DFT results

DFT-r2SCAN gives Lu3Mg2GaGe2O12 (space group I41/acd) a bulk modulus of 164 GPa. DFT-r2SCAN gives monoclinic BaHf₂₀Se₁₂ (space group P2/m) a bulk modulus of 102 GPa. DFT-r2SCAN predicts that orthorhombic ZrPdAgAu (space group Pmn2₁) has a bulk modulus of 150 GPa. DFT-r2SCAN predicts that orthorhombic Pt₅Cd₂AlSi₇ (space group Cmm2) has a bulk modulus of 146 GPa. r2SCAN+rVV10 predicts that trigonal Mo₂SeS₃ (space group P3m1) has a bulk modulus of 56 GPa. r2SCAN+U predicts that monoclinic Na₂ZnNiO₄ (space group P2/c) has a bulk modulus of 130 GPa. DFT-r2SCAN predicts that rhombohedral In₂Ti₄N₃ (space group R-3m) has a bulk modulus of 167 GPa. DFT-r2SCAN predicts that monoclinic RbOs(PO₄)₂ (space group C2/m) has a bulk modulus of 39 GPa. r2SCAN+rVV10 predicts that rhombohedral Rb₂Ca₃Si₄Te₄O₂₄ (space group R-3) has a bulk modulus of 108 GPa. r2SCAN+rVV10 gives trigonal In₂Ga₂O₃(AsO₄)₂ (space group P321) a bulk modulus of 94 GPa. DFT-r2SCAN predicts that Tb2Ge2O7 (space group C2/m) has a bulk modulus of 132 GPa. DFT-PBEsol gives Cs3Sc8Th3S16 (space group R-3m) a bulk modulus of 61 GPa. DFT-r2SCAN predicts that rhombohedral Y₃InAs₂Te₂ (space group R-3m) has a bulk modulus of 44 GPa. r2SCAN+rVV10 predicts that sylvanite AgAuTe₄ has a bulk modulus of 37 GPa. Experimentally, it has a bulk modulus of 41.1 GPa (low-pressure monoclinic P2/c, single crystal, 300 K, high-pressure XRD). DFT-r2SCAN gives cubic Sc₂ON (space group Fd-3m) a bulk modulus of 200 GPa. r2SCAN+U predicts that cubic manganese(II) arsenate (space group P4₃32) has a bulk modulus of 120 GPa.